DFT-PBEsol run on CoPtPdNi in Pmmm (remark: doubtful: it includes the strain energy of another functional's geometry) finished: formation energy from the elements = 0.01 eV/atom
PET-MAD-S 1.6 (machine-learned potential) run on SnZnMgSe4 in #82 finished: lowest ω_opt(Γ) (< 0 if imaginary) = 74.34 cm-1
GW (G0W0@PBE) run on zinc-blende tin carbide in #216 finished: computed lowest direct band-gap energy E_dir = 1.347 eV
DFT-PBEsol run on Pb3S2Se in #10 finished: volume = 26.5 Å³ per atom
SCAN run on Fe2BiTiO6 in #146, under 12 GPa pressure finished: computed bandgap = 0.00 eV
revPBE run on SnTiPb2O6 in #123 finished: computed lowest direct band-gap energy E_dir = 1.867 eV
MACE-MPA-0 (machine-learned potential) run on fergusonite yttrium niobate in #15 finished: volume = 12.9 Å³ per atom; vs experiment: volume = 12.36 Å³/atom (diffraction)
DFT (LDA) run on Ga2In4Sb3As3 in #115 finished: computed bandgap = 0.00 eV
DFT-PBE run on Ga6In6FeLu4 in #229 finished: largest local spin magnetic moment μ_spin = 1.470 μ_B
DFT-PBE run on TiOs in Pm-3m, on the lattice of HfOs finished: electronic DOS in a window of about ±0.2 eV centered on the Fermi energy = 0.196 states/eV per atom, average band velocity magnitude at EF = 6.103 10⁵ m/s, direction-averaged Drude plasma frequency = 3.463 eV, direction-averaged ρλ = 26.80 10⁻¹⁶ Ω m²
DFT-PBEsol run on Ga2AlPAs2 in I-4m2 finished: volume = 21.9 Å³ per atom
DFT-PBEsol run on Rb4HCl3 in I4/mmm finished: volume = 33.4 Å³ per atom
DFT-r2SCAN run on In4TeSeS2, free-standing 2D crystal, +2% in-plane uniaxial strain perpendicular to the shortest lattice vector finished: in-plane transverse strain = -0.517 %
DFT-PBE run on TiHfPb2O6 in #25 finished: mass density = 8.785 g/cm^3, mean nearest-neighbor separation = 2.054 Å, lattice parameter a = 4.054 Å, unit-cell edge length b = 8.012 Å, lattice constant c = 4.288 Å, mean distance between the hafnium site and the 5 closest atoms = 2.058 Å
DFT-r2SCAN run on In2GaAlN4 in Pm, +1% uniaxial strain along [010] finished: computed bandgap = 1.03 eV
vdW-DF run on PdCoNi2 in #187 finished: electronic DOS in a window of about ±0.2 eV centered on the Fermi energy = 1.272 states/eV per atom, average band velocity magnitude at EF = 2.658 10⁵ m/s, spin polarisation of the electronic states near the Fermi level = -72.25 %, largest local spin magnetic moment μ_spin = 1.738 μ_B
DFT-PBEsol run on SnGeO4 in Cmmm, +0.5% biaxial strain in the (001) plane (remark: without LO-TO splitting) finished: highest optical phonon frequency at Γ = 764 cm-1
DFT-PBE run on ordered Si0.5Sn0.5 in #225 finished: electronic density of states at the Fermi level N(EF) = 0.547 states/eV per atom, average band velocity magnitude at EF = 12.71 10⁵ m/s
DFT-PBE run on In2NAs in R3m, -2% biaxial strain in the (0001) plane finished: lattice parameter a = 3.847 Å, lattice constant c = 20.27 Å, mass density = 6.109 g/cm^3, mean nearest-neighbor separation = 2.308 Å, shortest N–X distance (X in the first shell) = 2.184 Å, longest N bond length in the first coordination shell = 2.299 Å
DFT (LDA) run on PbZnS2 in R-3m finished: formation energy from the elements = -0.56 eV/atom
DFT-PBE run on BiY2SbO7 in #74, +5.4% [001]/[010] shear strain finished: mean nearest-neighbor separation = 2.125 Å, shortest Sb–X distance (X in the first shell) = 1.983 Å, longest Sb bond length in the first coordination shell = 2.023 Å
DFT-HSE06 run on ordered Sc0.5In0.5N in #123 finished: computed lowest direct band-gap energy E_dir = 1.835 eV
HSE06@PBE run on Zn3Hg3TeS2Se3 in #157 finished: computed bandgap = 0.88 eV
SevenNet-0 (machine-learned potential) run on Ni3PtGe2Si2 in #6 (remark: without LO-TO splitting) finished: highest optical phonon frequency at Γ = 371 cm-1